Simulation summary

When NaCl-type NdSe is calculated with r2SCAN, the net magnetic moment μ is 1.81 μB per atom. We ran MS2 on NaAgCuF4 (Pc, monoclinic) ([010], [001] shear strain component = +6.75%) and found that its net magnetic moment μ is 0.14 μB per atom. We ran PBE on RbCuAlN2 (P-4m2) and found that its net magnetic moment μ is 0.13 μB per atom. When L21 Ru2FeSi is calculated with WC, the net magnetic moment μ is 0.92 μB per atom. When Cs2VPbBr6 (Fm-3m, cubic) is calculated with LAK, the net magnetic moment μ is 0.30 μB per atom. When TiSi2C2Sn (P3m1, trigonal) (2 GPa) is calculated with vdW-DF, the net magnetic moment μ is 0.04 μB per atom. When Ni8CO (P4/mmm) (spins ferromagnetic) is calculated with rVV10, the net magnetic moment μ is 0.22 μB per atom. When Cr2O3 (R-3c, rhombohedral) (-3% biaxial (0001) strain at constant perpendicular cell length) is calculated with PBEsol, the net magnetic moment μ is 0.00 μB per atom. We ran LDA on MoVS4 (P-6m2, hexagonal) (+1% biaxial (0001) strain at constant perpendicular cell length) and found that its net magnetic moment μ is 0.00 μB per atom. We ran WC on Ba2RuTaO6 (Fm-3m, cubic) and found that its net magnetic moment μ is 0.09 μB per atom. We ran PBE on Hf2WVO8 (C2/m, monoclinic) (-3% biaxial (001) strain at constant perpendicular cell length) and found that its net magnetic moment μ is 0.24 μB per atom. We ran PBE on Pt2CoNi (I-4m2, tetragonal) (in the Fe2CoNi lattice) and found that its net magnetic moment μ is 0.62 μB per atom. When RbBe3FeF9 (P1, triclinic) is calculated with r2SCAN, the net magnetic moment μ is 0.29 μB per atom. When FeCo2Se4 (C2/m, monoclinic) is calculated with SCAN, the net magnetic moment μ is 0.50 μB per atom. When MgNiCr4O8 (F-43m) (+3.6% biaxial strain in the (111) plane, other dimensions held) is calculated with PBEsol (remark: doubtful: a reported test of magnetic order or of stability may not show what is said of it), the net magnetic moment μ is 0.93 μB per atom. When L21 MnNi2Sn (+1% uniaxial strain parallel to [110]) is calculated with PBEsol, the net magnetic moment μ is 0.99 μB per atom. In the lab, unstrained MnNi2Sn (L21, Fm-3m) shows a saturation moment per atom of 1.01 μB. When CoNiSi (P3m1, trigonal) (in the PtNiSi lattice) is calculated with PBE, the net magnetic moment μ is 0.22 μB per atom. We ran r2SCAN+rVV10 on TiCrN2 (R-3m, rhombohedral) (6 GPa) (remark: doubtful) and found that its net magnetic moment μ is 0.51 μB per atom. We ran r2SCAN on WReS4 (P-6m2, hexagonal) and found that its net magnetic moment μ is 0.15 μB per atom. When NaLaRu2O6 (Fm-3m) is calculated with PBE, the net magnetic moment μ is 0.33 μB per atom. When Ba2FeNbO6 (P4/mmm, tetragonal) (biaxial ε∥ = +0.8%, (110) plane) is calculated with PBEsol, the net magnetic moment μ is 0.40 μB per atom. When Ru2CoSn (P4/mmm, tetragonal) is calculated with r2SCAN, the net magnetic moment μ is 0.99 μB per atom. We ran PBE+D3(BJ) on CrBr2 (P-1, triclinic) (biaxial ε∥ = +0.5%, (001) plane) and found that its net magnetic moment μ is 0.00 μB per atom. We ran PBE+U on Ca2LaMn4O8 (Amm2) and found that its net magnetic moment μ is 0.59 μB per atom. We ran RPBE on TiHf2VO8 (P2, monoclinic) (in the TiHf2NbO8 lattice) and found that its net magnetic moment μ is 0.08 μB per atom. We ran r2SCAN on BaYMn2O5 (P4/mmm, tetragonal) (remark: not the ground state) and found that its net magnetic moment μ is 0.97 μB per atom. Measurements on BaYMn2O5 (P4/nmm) find a saturation moment per atom of 0.1056 μB (powder, magnetization). When γ′-Ni2Fe2N is calculated with HSE06, the net magnetic moment μ is 1.42 μB per atom. When Ba2Co2O5 (Ima2) is calculated with PBE+U, the net magnetic moment μ is 0.09 μB per atom. When TiMn2 (P63/mmc, hexagonal) (biaxial ε∥ = +1.2%, (0001) plane) is calculated with PBE, the net magnetic moment μ is 0.29 μB per atom. When Fe3Co2Mn (P-3m1, trigonal) (biaxial ε∥ = +1.5%, (0001) plane) is calculated with LAK, the net magnetic moment μ is 2.50 μB per atom. We ran LDA on CdMnPI (Cm, monoclinic) and found that its net magnetic moment μ is 0.00 μB per atom. We ran HSE06 on Y3TiO6 (P-62m, hexagonal) (biaxial ε∥ = +2.25%, (0001) plane) and found that its net magnetic moment μ is 0.09 μB per atom.